Simulation summary

We ran TPSS on orthorhombic Au2Cs4PSb (space group Amm2) and found that its volume is 39.4 Å³/atom. We ran DFT-PBEsol on TiMo4Cu (space group F-43m) (remark: without LO-TO splitting) and found that its maximum zone-center phonon frequency (no LO-TO splitting) is 343 cm⁻¹. When MgZnS2 (space group P-4m2) (+1.5% biaxial strain in the (001) plane, other dimensions held) is calculated with SevenNet-l3i5 (machine-learned potential), the strain energy Es is 3.925 meV/atom and the average in-plane stress (tensile positive) is 1.878 GPa. When AgMn2SbTe4 (space group I-42m) is calculated with DFT-PBEsol (remark: not the ground state; without LO-TO splitting), the maximum zone-center phonon frequency (no LO-TO splitting) is 193 cm⁻¹. We ran hybrid DFT (HSE06) on tetragonal ClCs2F5NaSb (space group I4mm) (using the Cs2NaFeClF5 cell parameters) and found that its theoretical band gap is 4.99 eV. We ran DFT-PBEsol on tetragonal AlCo2Cu (space group P4mm) and found that its lowest ω_opt(Γ) (< 0 if imaginary) is 172.2 cm⁻¹. When cubic HgMg3S4 (space group P-43m) is calculated with r2SCAN-L, the volume is 23.2 Å³/atom. When tetragonal PbS (lead sulfide) (space group I4/mmm) is calculated with rev-vdW-DF2, the bulk modulus B is 57 GPa. In the lab, PbS (alpha, rock salt (B1), Fm-3m) shows a bulk modulus of 51 GPa (angle-dispersive powder XRD in DAC). We ran DFT (LDA) on orthorhombic Cu2S2Se2SnZn (space group Fmm2) and found that its heat of formation is -0.39 eV/atom. We ran DFT-PBEsol on cubic CrGeIr2 (space group Fm-3m) (remark: without LO-TO splitting) and found that its maximum zone-center phonon frequency (no LO-TO splitting) is 244 cm⁻¹. When LiSbF6 (space group Fm-3m) is calculated with DFT-PBEsol, the mass per unit volume is 3.335 g/cm³, the average distance from each atom to its closest neighbor is 1.917 angstrom, the lattice parameter a is 7.848 angstrom and the ⟨dNN⟩ (Li site, 6-fold coordination) is 2.022 angstrom. We ran GFN1-xTB (tight binding) on VRu8 (space group I4/mmm) and found that its bulk modulus B is 221 GPa. When tetragonal O4SbYb (space group I4_1/amd) is calculated with PET-OMat-S (machine-learned potential), the bulk modulus B is 131 GPa. When β-yttrium disilicate (space group C2/m) is calculated with DFT (r2SCAN), the modulus of rigidity (Hill average) is 62.60 GPa, the E_Hill is 164.7 GPa, the Poisson's ratio (Voigt–Reuss–Hill average) is 0.316, the polycrystalline P-wave velocity is 7.616 km/s and the shear sound speed (polycrystalline) is 3.954 km/s. As measured, Y2Si2O7 (C2/m) has a shear modulus of 65 GPa, a Young's modulus of 170 GPa and a Poisson's ratio of 0.32. We ran DFT-PBEsol on tetragonal GePrTi (space group P4/nmm) (biaxial ε∥ = +0.8%, (100) plane) (remark: doubtful) and found that its DOS near EF (about ±0.2 eV) is 3.445 states/eV per atom and its spin polarization ratio near the Fermi energy is 70.13 %. When hexagonal CuLuO2 (space group P6_3/mmc) is calculated with DFT (r2SCAN), the volume is 14.6 Å³/atom.